Simulation summary

According to EAM (force field), TiPt2Al in P4/mmm (remark: doubtful: it relaxed to a cell whose proportions differ from the given one's by over 8%) has a bulk modulus B0 of 180 GPa.
At the DFT-r2SCAN level, TaTiMo5Pd intermetallic in Immm shows a D_calc of 10.69 g/cm3, an average distance from each atom to its closest neighbor of 2.739 Å, a lattice constant a of 6.304 Å, a b of 6.324 Å, a cell length c of 6.352 Å and an average Mo-site bond length (8 nearest neighbors) of 2.739 Å.
At the HSE06+D3(BJ) level, C8H12P4 in P-1 (under 1.5 GPa) (remark: doubtful) shows an electron effective mass m* of 1.47 mₑ.
According to r²SCAN+D3(BJ), C18H10S4 in P-1 (under 4 GPa) has an electron effective mass m* of 0.73 mₑ.
As measured, Ni2Si (P63/mmc) has a volume of 10.51 Å³/atom (diffraction). At the DFT-HSE06 level, dinickel silicide in Fm-3m shows a volume of 12.0 A^3/atom.
According to TM, Nb2MoCrN4 (niobium molybdenum chromium nitride) in P-6m2 has an electronic density of states near the Fermi level (within about 0.2 eV) of 0.472 states/eV per atom.
According to DFT-PBEsol, NbRh2Co intermetallic in P4/mmm has a volume of 13.4 A^3/atom.
According to SCAN, TiVS2 (titanium vanadium sulfide) in P-3m1 (remark: doubtful: it includes the strain energy of another functional's geometry) has a total-energy difference E − E(ordered P-31m) of -0.081 meV atom⁻¹.
According to DFT-HSE06, Rh5Al3 intermetallic in Cmmm has a formation energy of -0.96 eV/atom.
At the DFT-r2SCAN level, Ag4SiGeS6 in P1 (+1% uniaxial strain along [100]) shows a lattice constant a of 6.593 Å, a b of 6.665 Å, a cell length c of 6.979 Å, a D_calc of 4.618 g/cm3, an average distance from each atom to its closest neighbor of 2.268 Å and a minimum first-shell distance around S of 2.079 Å.
At the DFT-PBEsol level, SrCaWO5 in P1 shows a calculated minimum direct energy gap of 3.685 eV.
At the MS-B86bl level, magnesium indium selenide in P-42m shows a volume of 29.9 A^3/atom.